Crystal  Space group  Case  Theory  Remark  Result  lab value
SbNO  No. 9  -  DFT-HSE06  -  minimum optical phonon frequency ω_min at the Γ point (imaginary modes negative) 123.7 cm⁻¹  -
Sc5Al3N8  No. 99  -  PET-MAD-S 1.6 (machine-learned potential)  -  minimum optical phonon frequency ω_min at the Γ point (imaginary modes negative) 78.06 cm⁻¹  -
Cs5AgCl4  No. 139  uniaxially strained by +0.8% along [001]  DFT-HSE06  -  average lateral strain -0.126 %  -
Ba2C3  No. 58  -  PBEsol+D3(BJ)  -  calculated band-gap energy 0.9 eV  -
BaSrScAsO6  No. 216  -  MACE-MPA-0 (machine-learned potential)  without LO-TO splitting  maximum zone-center phonon frequency (no LO-TO splitting) 694 cm⁻¹  -
La3ZnIn2  No. 123  (001) plane strained biaxially by +2.25%  DFT-r2SCAN  -  mean atomic volume 30 Å3/atom  -
NbW2Mo3  No. 38  -  HISS  -  calculated band-gap energy 0.0 eV  -
ZnSe  No. 136  -  DFT-r2SCAN  -  formation energy per atom -0.8 eV/atom  ZnSe (zincblende, F-43m): formation enthalpy -163.2 kJ/mol (300 K)
Mo10AlSn  C2/m  -  DFT (LDA)  -  electronic density of states near the Fermi level (within about 0.4 eV) 0.864 states/eV per atom; energy relative to the composition-weighted average of Mo5Al and Mo5Sn in their Cmmm forms 4.651 meV per atom  -
MgCO3  No. 150  uniaxially strained by -1% along [0001]  BLYP  -  calculated minimum direct band gap 5.375 eV  -
AlN  F-43m  +1.12% shear strain between [110] and [001]  DD-r2SCANH  -  calculated minimum direct band gap 6.429 eV  AlN (F-43m): smallest direct gap 5.93 eV (film, spectroscopic ellipsometry)
CsNaAuBi  No. 40  -  DFT-PBEsol  -  mean atomic volume 37 Å3/atom  -
Cs2AgPBr6  No. 225  -  DFT-HSE06  -  calculated minimum direct band gap 2.284 eV  -
Ba2ZnCuAl6  R-3m  -  DFT-r2SCAN  -  formation energy per atom -0.1 eV/atom  -
BaLaPd2Ga2  No. 164  -  PET-MAD-S 1.6 (machine-learned potential)  -  bulk modulus B0 62 GPa  -
K5H4Br  Immm  -  DFT-HSE06  -  calculated minimum direct band gap 4.647 eV  -
BaGeN2  P4/nmm  -  DFT-HSE06  -  minimum optical phonon frequency ω_min at the Γ point (imaginary modes negative) 72.24 cm⁻¹  -
Ti2W7  No. 164  -  DFT-PBEsol  -  elastic tensor component C33 425.2 GPa; elastic tensor component C44 108.7 GPa; Poisson's ratio (Voigt–Reuss–Hill average) 0.333; longitudinal sound velocity vl (polycrystalline) 4.978 km s⁻¹; polycrystalline shear wave velocity 2.490 km s⁻¹; Debye characteristic temperature from elastic data 333.4 K  -
MgPb4Se2S3  No. 44  -  DFT-PBEsol  -  orientationally averaged effective hole mass (harmonic average) 0.249 m_0; highest zone-center phonon frequency of the computed cell 255.8 cm⁻¹  -
Rb3YBr6  R-3  -  DFT-r2SCAN  -  minimum optical phonon frequency ω_min at the Γ point (imaginary modes negative) 34.53 cm⁻¹; relative permittivity εr (electronic contribution, averaged over directions) 2.576; mean long-wavelength refractive index 1.605; optical anisotropy Δn (ne − no) 0.012  -
Ba2TaS2Se2  No. 139  -  DFT-PBEsol  -  mean atomic volume 26 Å3/atom  -
Ba2CaPb3S6  No. 12  -  DFT-r2SCAN  -  density ρ 5.510 g/cc; average distance from each atom to its closest neighbor 2.947 Å; a-axis length 7.493 Å; b lattice parameter 12.97 Å; length of lattice vector c 7.428 Å; ∠(a, c) of the conventional cell 109.6 °  -
KRb3BeP2  No. 160  -  DFT-r2SCAN  -  relative permittivity εr (electronic contribution, averaged over directions) 4.041; mean long-wavelength refractive index 2.010  -
V4Ni  No. 12  (001) plane strained biaxially by +3%  r2SCAN+rVV10  -  mean atomic volume 13 Å3/atom  -
rhombohedral ZnIn2S4  No. 160  -  LDA+U  -  calculated band-gap energy 0.5 eV  band gap 2.99 eV (single crystal, 91 K, optical absorption)
ZnCd3Te4  No. 156  -  DFT-PBEsol  -  elastic tensor component C13 28.23 GPa; elastic tensor component C33 78.32 GPa; elastic tensor component C44 12.72 GPa; Poisson's ratio (Voigt–Reuss–Hill average) 0.341; longitudinal sound velocity vl (polycrystalline) 3.285 km s⁻¹; polycrystalline shear wave velocity 1.615 km s⁻¹  -
Lu2RhNi  No. 123  -  DFT-HSE06  -  average band velocity magnitude at EF 6.951 10⁵ m/s; GH 45.79 GPa; Young's modulus E in the Hill approximation 120.7 GPa; elastic tensor component C11 172.7 GPa; elastic tensor component C12 73.67 GPa; elastic tensor component C13 84.33 GPa  -
Ni2In  No. 227  -  r2SCAN+rVV10  -  formation energy per atom 0.0 eV/atom  -
GaNbO4  No. 12  -  DFT (LDA)  doubtful: it includes the strain energy of another functional's geometry  formation energy per atom -2.7 eV/atom  -
Y2SH4  No. 166  -  r2SCAN-L  -  formation energy per atom -1.2 eV/atom  -
stannite Cu2ZnGeS4  No. 121  (001) plane strained biaxially by -0.5%  DFT-HSE06  -  calculated band-gap energy 1.7 eV  unstrained Cu2ZnGeS4 (stannite, I-42m): band gap 2.25 eV (300 K, direct)
GeSi5  No. 119  pressure: 3 GPa  Tersoff (force field)  -  mean atomic volume 20 Å3/atom  -